DFT results

Q: What does r2SCAN+rVV10 give for Ga2Ca4As2Te3 (R-3m, No. 166)?
A: The ΔE_f is -1.3 eV/atom.

Task: estimate the DFT (r2SCAN) result for ZrPdTe2 (R-3m, No. 166).
Answer: ΔE_f -0.5 eV/atom

Task: estimate the DFT (r2SCAN) result for CdMg2As2 (P-3m1, No. 164).
Answer: ΔE_f -0.5 eV/atom

Task: estimate the DFT (r2SCAN) result for alpha-zinc(II) sulfate.
Answer: ΔE_f -1.6 eV/atom
Measurements on it find a formation enthalpy of -983 kJ/mol, or -1.7 eV/atom (298 K).

Q: What does hybrid DFT (HSE06) give for palladium difluoride (Pbca, No. 61)?
A: The ΔE_f is -1.4 eV/atom.
Measurements on PdF2 (P42/mnm) find a formation enthalpy of -495 kJ/mol, or -1.71 eV per atom (at 298 K, by solution calorimetry).

Task: estimate the r2SCAN+rVV10 result for Bi4Ta32Hf2NaCs (P4mm, No. 99).
Answer: ΔE_f 0.0 eV/atom

Q: What does r2SCAN+rVV10 give for AcLuS3 (Cmcm, No. 63)?
A: The ΔE_f is -2.5 eV/atom.

Q: What does r2SCAN+rVV10 give for CrZn3CdON4 (P1, No. 1)?
A: The ΔE_f is -0.5 eV/atom.

Task: estimate the DFT-PBEsol result for Na2Ca2S3O12 (I213, No. 199).
Answer: ΔE_f -2.1 eV/atom

Q: What does r2SCAN+rVV10 give for TiY2O5 (C2/c, No. 15)?
A: The ΔE_f is -3.7 eV/atom.

Task: estimate the r2SCAN+rVV10 result for Al2LiO2N (Cmc21, No. 36).
Answer: ΔE_f -2.5 eV/atom

Q: What does DFT (r2SCAN) give for Ta2Hf7N9 (Fm-3m, No. 225)?
A: The ΔE_f is -1.7 eV/atom.

Task: estimate the DFT (r2SCAN) result for IrPdO4 (P2/m, No. 10).
Answer: ΔE_f -0.7 eV/atom

Q: What does DFT (r2SCAN) give for Ag2RbSe2 (I4/mmm, No. 139)?
A: The ΔE_f is -0.5 eV/atom.

Q: What does DFT (r2SCAN) give for calcite-type indium(III) borate?
A: The ΔE_f is -2.3 eV/atom.

Q: What does DFT (r2SCAN) give for HfCeO4 (I41/a, No. 88)?
A: The ΔE_f is -3.7 eV/atom.